{"formula": "beta-tetraphosphorus pentasulfide", "case": "+0.75% uniaxial strain parallel to [001]", "xc": "rev-vdW-DF2", "remark": "doubtful", "mean electron mass [m_e]": 0.80}
{"formula": "Al₃Ga₂BN₆", "sg": "P3m1", "xc": "DFT (LDA)", "computed smallest direct gap [eV]": 2.842}
{"formula": "ferroelectric lithium tantalate", "case": "(0001) in-plane biaxial strain of -0.5%", "experiment": "unstrained LiTaO3 (R3c): a = 5.154, c = 13.781 Å (single crystal, 298 K, congruent composition); unstrained LiTaO3 (trigonal, R3c): density = 7.45 g/cm³ (single crystal, 298 K)", "xc": "DFT-PBE", "lattice constant a [Å]": 5.167, "lattice constant c [Å]": 13.97, "density [g/cm³]": 7.276, "mean distance to the nearest neighbour [Å]": 1.952, "shortest distance from Li to its first shell of neighbours [Å]": 2.048, "longest distance from Li to its first shell of neighbours [Å]": 2.307}
{"formula": "Gd3PtAg3", "sg": "R-3", "xc": "PBE+U", "net moment [μB/atom]": 3.16}
{"formula": "NbSi", "sg": "Cmmm", "xc": "DFT-r2SCAN", "volume [Å³/atom]": 15.7}
{"formula": "ordered Mg₀.₅Cd₀.₅I₂", "case": "2D sheet", "xc": "DFT-r2SCAN", "electron affinity [eV]": 3.87}
{"formula": "PbSb2O6-type strontium metaantimonate", "sg": "P3̄1m", "experiment": "volume = 14.35 Å³/atom (294 K, diffraction)", "xc": "LAK", "volume [Å³/atom]": 14.6}
{"formula": "SnCa₂TeO₆", "sg": "C2/m", "xc": "HSE06@PBE", "computed smallest direct gap [eV]": 2.955}
{"formula": "AlGaIn₂S₆", "sg": "P6̄m2", "xc": "r2SCAN+D3(BJ)", "computed smallest direct gap [eV]": 0.591}
{"formula": "PtVSi", "sg": "F4̄3m", "case": "keeping the TaPtSi lattice", "xc": "DFT-PBEsol", "mean distance to the nearest neighbour [Å]": 2.577, "mean distance from the V site to its 4 nearest neighbours [Å]": 2.577}
{"formula": "AlB₂P₃", "sg": "R32", "xc": "DFT-PBE", "density [g/cm³]": 2.195, "mean distance to the nearest neighbour [Å]": 1.947, "lattice constant a [Å]": 5.801, "lattice constant c [Å]": 22.04, "mean distance from the P site to its first shell of neighbours [Å]": 1.909}
{"formula": "Al₃YO₆", "sg": "R3", "xc": "MACE-MPA-0+D3(BJ) (machine-learned potential)", "volume [Å³/atom]": 9.7}
{"formula": "ordered Zr₀.₅Ti₀.₅O₂", "sg": "P4̄m2", "experiment": "Zr0.5Ti0.5O2 (alloy, Pbcn): band gap = 3.65 eV (diffuse reflectance at room temperature)", "xc": "GW (G0W0@PBE)", "computed smallest direct gap [eV]": 3.890}
{"formula": "Fe₄MnB₂P", "sg": "I4/mcm", "xc": "DFT-PBEsol", "density of states within about 0.4 eV of the Fermi level [states/eV per atom]": 0.849, "spin polarisation near the Fermi level [%]": -25.18, "largest spin moment on one atom [μB]": 1.891}
{"formula": "MoSSe", "sg": "P-6m2", "xc": "optB86b-vdW", "remark": "doubtful: it includes the strain energy of another functional's geometry", "energy of formation [eV/atom]": -0.86}
{"formula": "Nb₃TiHf₂N₆", "sg": "P3m1", "case": "+3% uniaxial strain parallel to [112̄0]", "xc": "DFT (LDA)", "mean transverse strain [%]": -0.927}